formula, space group, case, experiment, theory, remark, result
Ru2Pt, Immm, -, -, PBEsol, -, atomic volume 14 Å3/atom
Na4MgAu, I422, -, -, MACE-MPA-0 (machine-learned potential), -, C44 7.13 GPa
CoPdGe2, P21, -, -, LDA, -, heat of formation -0.2 eV/atom
BaAl4Si3, P4/mmm, on the lattice of BaMg4Si3, -, r²SCAN+D3(BJ), -, density of states within about 0.2 eV of the Fermi energy 0.327 states/eV per atom
InAl2P3, Pmm2, -3.6% biaxial strain in the (010) plane, -, MS2, -, atomic volume 21 Å3/atom
ZrO2, Pbca, -, ZrO2 (P21/c): volume 11.74 Å³/atom (diffraction), PET-OMat-S (machine-learned potential), -, atomic volume 14 Å3/atom
Sr2SiCO6, R32, -, -, PET-OMat-S (machine-learned potential), -, lowest zone-centre optic mode frequency (negative when imaginary) 60.69 cm^-1
AlTaO4, Cmc21, -, -, r2SCAN, doubtful, directionally averaged hole effective mass (harmonic mean) 1.318 m0
Ni3Ag3Sn2, P-4m2, -1% biaxial strain in the (110) plane, -, LDA, -, atomic volume 15 Å3/atom
La2GeCl2, R-3m, -, -, rev-vdW-DF2, -, atomic volume 30 Å3/atom
Fe2Si5, P4/mmm, -, -, PBE, -, cell parameter a 2.683 Å; cell length c 25.70 Å; volumetric mass density 4.524 g cm⁻³; average nearest-neighbour interatomic distance 2.358 Å
WC-type NbN, -, -, -, optB88-vdW, -, lowest zone-centre optic mode frequency (negative when imaginary) 515.4 cm^-1
SnSSe, -, "freestanding sheet, +2.4% uniaxial strain along a shortest lattice vector", -, HSE06@PBE, -, calculated VBM–CBM gap 1.5 eV
LuCo3P2, P6/mmm, -, -, PET-OMat-S (machine-learned potential), without LO-TO splitting, highest Γ-point phonon frequency 392 cm^-1
GaPt7, Fm-3m, -, -, r2SCAN, -, calculated VBM–CBM gap 0.0 eV
GaAlO3, Cm, +3% uniaxial strain along [100], -, GLLB-SC, doubtful, directionally averaged hole effective mass (harmonic mean) 5.716 m0
MnPdAs2O7, C2/c, -, -, PBE+U, -, heat of formation -1.6 eV/atom
Sr2TiPbO6, I4/m, -, -, r2SCAN, doubtful: it includes the strain energy of another functional's geometry, heat of formation -2.7 eV/atom
MgCd2ZnO4, P3m1, -4.5% biaxial strain in the (0001) plane, -, MACE-MPA-0+D3(BJ) (machine-learned potential), -, E_strained − E_unstrained 26.62 meV/atom; ⟨σ∥⟩ (tension positive) -7.159 GPa
AgCuO4, Imma, "+2% uniaxial strain along [010], other dimensions held", -, PBE, -, average nearest-neighbour interatomic distance 1.960 Å; shortest bond length from O to its first coordination sphere 1.886 Å; longest center-to-vertex distance in the O coordination polyhedron 2.086 Å
CsLaNF, R3m, -1.5% uniaxial strain along [11-20], -, HSE06@PBE, -, calculated VBM–CBM gap 2.5 eV
La2PdCoSi4, Amm2, at 8 GPa, -, PBEsol, -, cell parameter a 6.379 Å; b 3.875 Å; cell length c 11.13 Å; volumetric mass density 6.705 g cm⁻³; average nearest-neighbour interatomic distance 2.476 Å; shortest bond length from Pd to its first coordination sphere 2.404 Å
NiClI, -, freestanding sheet, -, LDA+U, doubtful, VBM depth below vacuum 6.2 eV
Pb2BiTaO6, Amm2, +1.6% biaxial strain in the (001) plane, -, PBE, -, cell parameter a 8.240 Å; b 6.496 Å; cell length c 6.691 Å; volumetric mass density 8.349 g cm⁻³; average nearest-neighbour interatomic distance 2.089 Å; shortest bond length from Ta to its first coordination sphere 1.847 Å
fluorite-type SiO2, -, -, SiO2 (P3221): volume 13.03 Å³/atom (diffraction), PBE+D3, -, atomic volume 8 Å3/atom
Ga2Al5BN8, P3m1, -, -, SevenNet-0 (machine-learned potential), -, heat of formation -1.1 eV/atom
CoCd, P-6m2, -, -, SCAN, -, magnetization M 0.9 μ_B/atom
Nb2CSb MAX phase, P63/mmc, -, -, AM05, -, atomic volume 16 Å3/atom
VW3, Cmmm, +0.8% biaxial strain in the (010) plane, -, PBEsol, -, calculated VBM–CBM gap 0.0 eV
SrCaTiZrO6, F-43m, -, -, MACE-MPA-0 (machine-learned potential), -, atomic volume 13 Å3/atom
Cd2SSe, P4/mmm, -, -, PET-OMAD-S (machine-learned potential), -, atomic volume 21 Å3/atom
CoPbH3, Cmcm, at 1 GPa, -, rVV10, -, cell parameter a 3.293 Å; b 13.77 Å; cell length c 5.030 Å; volumetric mass density 7.838 g cm⁻³; average nearest-neighbour interatomic distance 1.497 Å; shortest bond length from Co to its first coordination sphere 1.598 Å